[DFT-r2SCAN] Sc5CuAg4 in P4/mmm: B0 = 90 GPa
[DFT-r2SCAN] Sc-Mg-Al compound ScMgAl₂ in P4/mmm: B0 = 75 GPa
[DFT-r2SCAN] NaTbO2 in I41/amd: B0 = 107 GPa
[DFT-r2SCAN] Ir-Ga compound Ir₂Ga₉ in Pc: B0 = 110 GPa
[DFT-r2SCAN] ScVIr₂Sb₂ (scandium vanadium iridium antimonide) in Pmn2₁: B0 = 157 GPa
[DFT-r2SCAN] Sc₆Ni₁₆Ge₇ (scandium nickel germanide) in Fm3̄m: B0 = 162 GPa
[DFT-r2SCAN] MgHfF₆ (magnesium hafnium fluoride) in R3̄: B0 = 12 GPa
[DFT-r2SCAN] YAg₇F₁₂ (yttrium silver fluoride) in P1̄: B0 = 28 GPa
[DFT-r2SCAN] TiNb2As in I-4: B0 = 175 GPa
[DFT-r2SCAN] HfZnGe₂ (hafnium zinc germanide) in P4/nmm: B0 = 115 GPa
[DFT-r2SCAN] CdRhF6 in R-3: B0 = 29 GPa
[DFT-r2SCAN] Nb₄GaC₂S in P6̄m2: B0 = 192 GPa
[DFT-r2SCAN] Cd2SiO4 in Fddd: B0 = 130 GPa; vs experimental value: bulk modulus 119.2 GPa (single crystal, 298 K, single-crystal X-ray diffraction in a diamond-anvil cell to 9.51 GPa)
[DFT-r2SCAN] Ca-Ir-Zn compound CaIr₅Zn₇ in Imm2: B0 = 150 GPa
[DFT-r2SCAN] Ti4SiN2 in Cmcm: B0 = 206 GPa
[DFT-r2SCAN] YFeRuB₂ (yttrium iron ruthenium boride) in I4̄m2: B0 = 96 GPa